Simulation summary

PBE gives orthorhombic SnTiS4 (Imma, #74) (-0.75% biaxial strain in the (100) plane) an energy relative to the unstrained cell of 0.828 meV/atom and a mean in-plane stress, positive in tension of -0.655 GPa. r²SCAN+D3(BJ) gives MgZnSn2O6 (R3) (+0.75% biaxial strain in the (0001) plane) a hole mass (harmonic mean over directions) of 2.080 m_e. SCAN gives Au2MgInSn (P-6m2) (remark: doubtful: it includes the strain energy of another functional's geometry) a formation energy of -0.49 eV/atom. EAM (force field) gives tetragonal PdCoNi2 (P4/mmm, #123) a bulk modulus of 156 GPa. PET-OMAD-S (machine-learned potential) predicts that orthorhombic WMg (Cmmm, #65) (-1.5% biaxial strain in the (001) plane) has a volume of 16.2 Å³/atom. As measured, unstrained WMg (P2/c) has a volume of 32.58 Å³/atom (diffraction). PW91 predicts that rhombohedral Li2SbNbO6 (R-3, #148) (+2% uniaxial strain along [11-20], other dimensions held) (remark: doubtful: it includes the strain energy of another functional's geometry) has an energy relative to the unstrained cell of -1.910 meV/atom. PBEsol predicts that a sheet of ordered MoS0.5Se1.5 (remark: doubtful) has an electron affinity of 3.73 eV. WC gives MgCdZnO3 (P3m1) (+0.75% uniaxial strain along [1-100]) a mean electron effective mass of 0.19 m_e. MACE-MPA-0+D3(BJ) (machine-learned potential) predicts that beta-NaHSO4 has a volume of 11.9 Å³/atom. PET-OMAD-S (machine-learned potential) gives monoclinic ordered HgS0.5Se0.5 (Cm, #8) a bulk modulus of 53 GPa. HSE06@PBE gives Mg2CdHgTe4 (Cm) (+1.5% biaxial strain in the (001) plane, other dimensions held) a computed smallest direct gap of 1.643 eV. PBEsol gives hexagonal GaSr6P5 (P6_3/mcm, #193) a formation energy of -1.02 eV/atom. PBEsol gives orthorhombic Zr2LaKO6 (Pmm2, #25) (at 2 GPa) a volume of 13.8 Å³/atom. PBE0@PBE predicts that hexagonal ordered Mg0.5Zn0.5Se (P6_3mc, #186) (+1.2% biaxial strain in the (0001) plane) has a computed smallest direct gap of 3.414 eV. PBEsol predicts that BaPbTi2O6 (Pmm2) (remark: doubtful) has a hole mass (harmonic mean over directions) of 0.885 m_e. PBEsol gives monoclinic Fe3MnB4 (Pm, #6) (+1% biaxial strain in the (001) plane) a volume of 8.0 Å³/atom. PBE predicts that MgCdZnS3 (P3m1) (remark: without LO-TO splitting) has a highest zone-center phonon frequency of 390 cm-1. MACE-MPA-0 (machine-learned potential) predicts that cerussite (PbCO3) (+1% biaxial strain in the (001) plane) has an energy relative to the unstrained cell of 0.531 meV/atom and a mean in-plane stress, positive in tension of 0.566 GPa. PBE0@PBE gives monoclinic Ga2PbO4 (Cc, #9) (+0.75% biaxial strain in the (001) plane) a computed smallest direct gap of 5.657 eV. PBEsol gives tetragonal ordered Sn0.5Ge0.5As (I-42d, #122) a density of 5.911 g/cm³, a mean distance to the nearest neighbour of 2.557 Å, a lattice constant a of 6.917 Å, a lattice constant c of 8.013 Å and a mean distance from the As site to its 2 nearest neighbours of 2.462 Å. PBE0@PBE gives a sheet of MgCl2 an electron affinity of 1.35 eV. PBE+D3(BJ) predicts that rhombohedral MoS2 (at 1.5 GPa) has a volume of 16.7 Å³/atom. Experimentally, MoS2 (R3m) at ambient pressure has a volume of 17.73 Å³/atom (diffraction). LDA gives rhombohedral AlInO3 (R32, #155) (+0.75% uniaxial strain along [1-100]) an energy relative to the unstrained cell of 0.487 meV/atom and a uniaxial stress, positive in tension of 1.989 GPa. HSE06 gives a sheet of HfS2 a computed smallest direct gap of 3.015 eV. PBE predicts that orthorhombic B3As2Sb (Imm2, #44) has a shear modulus (Hill average) of 107.6 GPa, a Young's modulus (Hill average) of 247.6 GPa, a Poisson's ratio (Hill average) of 0.151, a Vickers hardness (empirical estimate) of 16.24 GPa and a longitudinal speed of sound in a polycrystal of 6.912 km/s. PBE predicts that TiSiC2 (P63mc) (remark: doubtful) has a static dielectric constant of 23.9. LDA predicts that YSc4InN6 (Cm) (-4.5% uniaxial strain along [010]) has a computed smallest direct gap of 0.433 eV. RPBE gives a sheet of GeSb2SeTe3 (-1.2% biaxial strain in its plane) a mean electron effective mass of 0.11 m_e. rev-vdW-DF2 gives monoclinic Ge4S2SeTe (Pm, #6) a volume of 23.5 Å³/atom. PBEsol predicts that orthorhombic FeB (Cmcm, #63) has a volume of 7.8 Å³/atom. In experiments on FeB (Pnma), the volume is 8.23 Å³/atom (300 K, diffraction). PBEsol+SOC gives trigonal MoTaHfC3 (P-3m1, #164) (P-3m1 order with 33% unlike pairs) a computed band gap of 0.00 eV. PBEsol predicts that a sheet of TiPbCl3I3 (-1.6% biaxial strain in its plane) has an ionization energy of 6.29 eV.